formula	space group	case	experiment	theory	theoretical lowest direct band-gap energy E_dir [eV]
cinnabar-type HgSe	-	+1% (0001) biaxial strain	unstrained HgSe (F-43m): band gap = 0.0 eV (zero-gap material)	PBE+D3	0.685
Na2Te	Fm-3m	-	-	hybrid DFT (HSE06)	2.799
MgBe2As2	P-3m1	-	-	HSE06@PBE	3.178
K2AgAlCl6	Fm-3m	-	-	hybrid DFT (HSE06)	3.700
Cd2ZnS2Se	P3m1	-	-	DFT (PBE)	0.608
CuInSSe	Pmm2	-	CuInSSe (I-42d): band gap = 1.25 eV (powder, diffuse reflectance)	HSEsol	0.852
Li2Zn2PAs	R3m	-	-	HSE06@PBE	1.733
ordered Sn0.5Ge0.5O2	P2_1/c	+1.6% (001) biaxial strain	-	GW (G₀W₀@PBE)	1.528
ordered Mg0.25Cd0.25Zn0.5O	P3m1	-	-	DFT (PBEsol)	0.402
ordered Al0.75Ga0.25As	P-43m	-0.75% (111) biaxial strain	unstrained Al0.75Ga0.25As (alloy, F-43m): smallest direct gap = 2.42 eV (300 K, Schottky barrier photoresponse)	hybrid DFT (HSE06)	2.007
CaMg3H8	Immm	at 1.5 gigapascals	-	GLLB-SC	6.278
RbOH	P2_1/m	-0.75% (010) biaxial strain	-	GW (G₀W₀@PBE)	5.917
zinc-blende AlN	-	-	AlN (F-43m): smallest direct gap = 5.93 eV (film, spectroscopic ellipsometry)	WC	4.232
In2GaAs3	I-4m2	-	-	hybrid DFT (HSE06)	0.340
ordered Ca0.5Sr0.5HfO3	Amm2	-	-	PBE0@PBE	6.798
O3-NaRhO2	-	+1.5% (0001) biaxial strain	unstrained NaRhO2 (R-3m): band gap = 1.8 eV (298 K, UV-vis diffuse reflectance)	GW (G₀W₀@PBEsol)	2.593